Computed values

crystal	space group	case	method	remark	result	expt.
HoThAsS	#123	-	DFT-r2SCAN	4f moments left out	net spin moment 0.00 Bohr magnetons per atom	-
Tl₂PbGeTe₄	#121	-	DFT-HSE06	-	calculated direct gap E_g^dir 0.72 eV	-
Cs₂Cu₂ZrTe₄	#132	-	DFT-PBE	-	calculated direct gap E_g^dir 1.64 eV	-
PbIF	#166	-	r2SCAN+rVV10	-	E_form -1.61 eV/atom	-
FeCrCl₄	#18	-	r2SCAN+U+rVV10	-	maximum spin polarization of the current over all directions 0.0 %; maximum altermagnetic spin splitting 0.00 eV; average AM spin splitting 0.000 eV; energy gain of the most stable altermagnetic configuration over the lowest non-altermagnetic one -7.9 meV per magnetic atom	-
Mn₃CrO₈	#10	-	r2SCAN+U	-	volumetric mass density 4.79 g cm⁻³; E_compound − E_competing phases 66 meV atom⁻¹	-
ScPt₂Ga	#63	-	DFT-r2SCAN	-	volumetric mass density 12.66 g cm⁻³; E_compound − E_competing phases 13 meV atom⁻¹; E_coh 5.66 eV/atom; DOS(E_F) 0.47 per eV per atom	-
Tl₂CdTe₄	#122	-	r2SCAN+rVV10	-	mean atomic volume 35.3 Å3/atom	-
Li2Pd2Bi	R-3m	-	DFT-r2SCAN	-	volumetric mass density 8.64 g cm⁻³; E_coh 3.16 eV/atom; DOS(E_F) 0.379 per eV per atom	-
KCd₄As₃	#166	-	DFT-r2SCAN	-	net spin moment 0.00 Bohr magnetons per atom	-
LaIr₃	#166	-	DFT-PBE	-	volumetric mass density 15.79 g cm⁻³; E_coh 7.08 eV/atom; DOS(E_F) 0.93 per eV per atom	-
FeVMoO₇	#148	-	r2SCAN+U	-	mean atomic volume 17.5 Å3/atom	FeVMoO7 (P-1): volume = 14.30 Å³/atom (153 K, diffraction)
Cs₂BaSrBi₂	#11	-	r2SCAN+rVV10	-	E_form -0.92 eV/atom	-
Ta3NbOs4Ga2	R-3m	-	DFT-r2SCAN	-	volumetric mass density 16.47 g cm⁻³; E_coh 7.20 eV/atom; DOS(E_F) 0.36 per eV per atom	-
CdCrCl4	I41md	-	DFT-PBE	-	volumetric mass density 3.31 g cm⁻³; E_compound − E_competing phases 65 meV atom⁻¹; E_coh 2.80 eV/atom	-
Eu₂Ge₂O₇	#12	-	DFT-r2SCAN	-	volumetric mass density 5.75 g cm⁻³; E_compound − E_competing phases 38 meV atom⁻¹; E_coh 5.39 eV/atom	-
LaSnSb₄	#11	-	DFT-r2SCAN	-	volumetric mass density 6.50 g cm⁻³; E_compound − E_competing phases 30 meV atom⁻¹; E_coh 3.39 eV/atom; DOS(E_F) 0.40 per eV per atom	-
LiRh	#221	-	DFT-r2SCAN	-	maximum magnetic moment on an individual atom 0.37 μB; saturation magnetization 0.18 T; magnitude of the spin polarization at the Fermi level 35 %; lowest energy among non-FM spin configurations, referenced to FM 3 meV per magnetic atom	-
RbTlBr3	C2	-	r2SCAN+rVV10	-	E_form -1.17 eV/atom	-
CsMnCl₄	#148	element: Mn	PBEsol+U+V (U and V by linear response)	-	PBEsol+U+V max. site moment 3.92 μB	-
Mg₂ScNbO₆	#146	-	DFT-PBE	-	mean atomic volume 11.3 Å3/atom	-
LiCr₅S₈	#12	-	a learned potential, which relaxed it where DFT didn't	-	MLIP-optimized volume 16.64 Å3/atom; ΔE_f (MLIP-only relaxation) -0.901 eV/atom; energy above hull after MLIP-only relaxation 81 meV atom⁻¹	-
MnBe₂	#227	-	DFT-PBE	-	calculated band gap E_g 0.00 eV	-
NiTi₂Te₄	#12	-	DFT-PBE	-	mean atomic volume 23.0 Å3/atom	-